Computed values

defect chalcopyrite In2HgTe4 [I-4, tetragonal] by HSEsol => lattice constant a 6.244 Å, cell length c 12.360 Å [lab value: a = 6.174 Å (tetragonal, chalcopyrite type)]
FeB-type thorium monosilicide by r²SCAN+rVV10 => lattice constant a 7.974 Å, cell parameter along the b axis 4.109 Å, cell length c 5.900 Å [lab value: a = 7.88, b = 4.15, c = 5.89 Å (diffraction, on the paper's own axes)]
demicheleite-(Br) (BiSBr) [Pnma] by SCAN => lattice constant a 8.290 Å, cell parameter along the b axis 4.061 Å, cell length c 10.086 Å [lab value: a = 8.155, b = 4.064, c = 9.86 Å (powder X-ray diffraction, on the paper's own axes)]
MoPt2-type Pt2V by r²SCAN+D4 => lattice constant a 2.722 Å, cell parameter along the b axis 3.813 Å, cell length c 8.339 Å [lab value: a = 2.73, b = 3.8, c = 8.323 Å (diffraction, on the paper's own axes)]
Nb2SnC MAX phase [P63/mmc] by DFT (LDA) => lattice constant a 3.213 Å, cell length c 13.647 Å [lab value: a = 3.247, c = 13.771 Å (293 K, powder X-ray diffraction)]
B2 AuEr by AM05 => lattice constant a 3.511 Å [lab value: a = 3.535 Å (CsCl type, 298 K)]
α-arsenic tritelluride [C2/m, monoclinic] by B3LYP (remark: it relaxed far from the starting structure) => lattice constant a 27.806 Å, cell parameter along the b axis 4.069 Å, cell length c 11.126 Å, lattice parameter β 94.44 degrees [lab value: a = 14.342, b = 4.016, c = 9.89 Å (300 K, powder X-ray diffraction, on the paper's own axes)]
Zn3P2S8 [P-4n2] by DFT-HSE06 => lattice constant a 7.901 Å, cell length c 9.126 Å [lab value: a = 7.823, c = 9.053 Å (diffraction)]
marcasite-type osmium diphosphide by DFT (LDA) => lattice constant a 5.071 Å, cell parameter along the b axis 5.861 Å, cell length c 2.899 Å [lab value: a = 5.084, b = 5.874, c = 2.904 Å (120 K, diffraction, on the paper's own axes)]
Y-124 (Y124) by PBE+D3 => lattice constant a 3.877 Å, cell parameter along the b axis 27.095 Å, cell length c 3.842 Å [lab value: a = 3.868, b = 27.15, c = 3.834 Å (11 K, diffraction, on the paper's own axes)]
LiSrAl3N4 [P-1] by BLYP => lattice constant a 5.926 Å, cell parameter along the b axis 7.581 Å, cell length c 10.049 Å, lattice angle α 83.84 degrees, lattice parameter β 76.92 degrees, interaxial angle gamma 79.66 degrees
Cu3KS2 [C2/m, monoclinic] by rev-vdW-DF2 => lattice constant a 14.547 Å, cell parameter along the b axis 3.883 Å, cell length c 8.207 Å, lattice parameter β 113.40 degrees [lab value: a = 14.773, b = 3.946, c = 8.182 Å (single crystal, X-ray diffraction, on the paper's own axes)]
Al3Ni2Ce [P6/mmm, hexagonal] by BLYP => lattice constant a 5.384 Å, cell length c 4.068 Å [lab value: a = 5.28, c = 4.04 Å (CaCu5 type superstructure)]
zirconium silicon sulfide [P4/nmm, tetragonal] by vdW-DF2 => lattice constant a 3.639 Å, cell length c 8.364 Å [lab value: a = 3.544, c = 8.055 Å (tetragonal layered, powder XRD)]
orthorhombic cobalt monophosphide by PBE+U => lattice constant a 5.053 Å, cell parameter along the b axis 3.258 Å, cell length c 5.577 Å [lab value: a = 5.08, b = 3.28, c = 5.59 Å (powder X-ray diffraction, on the paper's own axes)]
orthorhombic perovskite barium zirconium sulfide by DFT (LDA) => lattice constant a 7.023 Å, cell parameter along the b axis 9.836 Å, cell length c 6.855 Å [lab value: a = 7.064, b = 9.984, c = 7.022 Å (powder X-ray diffraction, on the paper's own axes)]
C15 Pt2Er by r²SCAN0 => lattice constant a 7.557 Å [lab value: a = 7.575 Å (diffraction)]
cesium hydroxide [Cmc2_1, orthorhombic] by DFT-PBEsol => lattice constant a 4.303 Å, cell parameter along the b axis 11.125 Å, cell length c 4.383 Å
lutetium nickel borocarbide [I4/mmm, tetragonal] by BEEF-vdW => lattice constant a 3.485 Å, cell length c 10.584 Å [lab value: a = 3.464, c = 10.631 Å (diffraction)]
chromium trichloride [C2/m, monoclinic] by revPBE+D3 (remark: D3 may have made this false) => lattice constant a 5.923 Å, cell parameter along the b axis 10.215 Å, cell length c 5.997 Å, lattice parameter β 108.78 degrees [lab value: a = 5.958, b = 10.333, c = 6.11 Å (powder X-ray diffraction with Si standard, on the paper's own axes)]
InYBa2Se5 [Cmc2_1, orthorhombic] by r²SCANh => lattice constant a 4.283 Å, cell parameter along the b axis 18.996 Å, cell length c 13.431 Å [lab value: a = 4.252, b = 18.74, c = 13.271 Å (153 K, diffraction, on the paper's own axes)]
FeB-type manganese monoboride [Pnma, orthorhombic] by revPBE => lattice constant a 5.480 Å, cell parameter along the b axis 2.993 Å, cell length c 4.133 Å [lab value: a = 5.563, b = 2.977, c = 4.147 Å (300 K, diffraction, on the paper's own axes)]
CdCs2Ge3S8 [P2_12_12_1, orthorhombic] by SCAN => lattice constant a 7.470 Å, cell parameter along the b axis 12.833 Å, cell length c 17.183 Å [lab value: a = 7.419, b = 12.51, c = 17.084 Å (293 K, diffraction, on the paper's own axes)]
Sn3Sc5 [P6_3/mcm, hexagonal] by optB86b-vdW => lattice constant a 8.384 Å, cell length c 6.038 Å [lab value: a = 8.35, c = 6.055 Å (diffraction)]
CsCl-type cesium iodide [Pm-3m, cubic] by DFT-PBEsol => lattice constant a 4.508 Å [lab value: a = 4.568 Å (CsCl structure, 299 K)]
cesium iodate [R3m, rhombohedral] by MS2 => lattice constant a 6.636 Å, cell length c 8.120 Å [lab value: a = 6.605, c = 8.087 Å (296 K, diffraction)]
tremolite Ca2Mg5Si8O24H2 by r²SCAN+D3 => lattice constant a 9.779 Å, cell parameter along the b axis 17.969 Å, cell length c 5.260 Å, lattice parameter β 104.87 degrees
monoclinic samaria by revTPSS => lattice constant a 14.190 Å, cell parameter along the b axis 3.625 Å, cell length c 8.867 Å, lattice parameter β 99.80 degrees [lab value: a = 14.16, b = 3.621, c = 8.84 Å (powder X-ray diffraction, on the paper's own axes)]
lithium barium fluoride [Pm-3m, cubic] by PBE0 => lattice constant a 3.992 Å [lab value: a = 3.996 Å (inverse cubic perovskite, X-ray powder diffraction)]
PbCsI2Br [Pnma, orthorhombic] by vdW-DF3-opt2 => lattice constant a 9.036 Å, cell parameter along the b axis 11.617 Å, cell length c 8.416 Å
dithallium tritelluride [Cc, monoclinic] by r²SCAN+rVV10 => lattice constant a 12.005 Å, cell parameter along the b axis 6.732 Å, cell length c 10.298 Å, lattice parameter β 123.00 degrees
lanthanum zirconate pyrochlore by DFT-r2SCAN => lattice constant a 10.814 Å [lab value: a = 10.786 Å (pyrochlore, single crystal, X-ray diffraction)]